Computed values

MgMnAu2 in Fm-3m, (110) surface, 6.8 Å film by r2SCAN+rVV10 (remark: doubtful) => spin polarization near the Fermi level -36.69 %
Mo2Ru5 in R-3m, (10-11) surface, 9.3 Å film by PBEsol => surface energy 3.0 J m⁻²
Ba2SrSb2 (10-11) in #164, 12.3 Å thick film by PBEsol => CBM depth below vacuum 1.9 eV
La6InSn2 in P-62m, (10-10) surface, 7.5 Å film by HSE06 (remark: doubtful: it includes the strain energy of another functional's geometry) => surface energy 0.9 J m⁻²
Zr5In3 in Fmmm by PBEsol => bulk modulus K 102 GPa
ZrS, slab model of the (100) surface, around 9 Å in thickness by r2SCAN => vacuum work function 3.2 eV
SrMgAu5 in I-4m2, (100) surface, 7.1 Å film by r2SCAN => D(E) averaged from about 0.2 eV below to about 0.2 eV above EF 0.316 states/eV per atom
rhombohedral BiAlO3 in #161, P incorporated on the Al sublattice, with 7.14% phosphorus by r2SCAN => lattice constant a 5.373 angstrom, lattice parameter c 13.39 angstrom, average of the 6 shortest interatomic distances from the doping site 1.731 angstrom, per-atom volume change ΔV/V0 0.215 %
CrRh2Te4 (001) in #12, 11.8 Å thick film by PBEsol => average nearest-neighbor distance 2.587 angstrom, film thickness (nucleus to nucleus) 10.96 angstrom, shortest interatomic contact 2.547 angstrom
Hf4MnRh3 (110) in #123, 4.5 Å thick film by PBEsol => magnetization M 0.2 μB per atom
Sc3TiIr4 in #123 by PBEsol => bulk modulus K 188 GPa
HfCrP (10-10) in #189, 11.4 Å thick film by r2SCAN (remark: doubtful: it includes the strain energy of another functional's geometry) => surface energy 2.1 J m⁻²
Zn4SSeTe2 in #38 by SevenNet-l3i5 (machine-learned potential) => bulk modulus K 53 GPa
Sn3Sb4 in C2/m, Bi substituting for Sn (site 1 of 3), 1 in 18 by r2SCAN => D(E) averaged from about 0.4 eV below to about 0.4 eV above EF 0.379 states/eV per atom
TaRh3 in #194 by r2SCAN+D3(BJ) => average volume per atom 14 Å3/atom; vs experimental value: TaRh3 (Pm-3m): volume 14.38 Å³/atom (diffraction)
Cu8Si (100) in #139, 15.0 Å thick film by HSE06 => vacuum work function 4.2 eV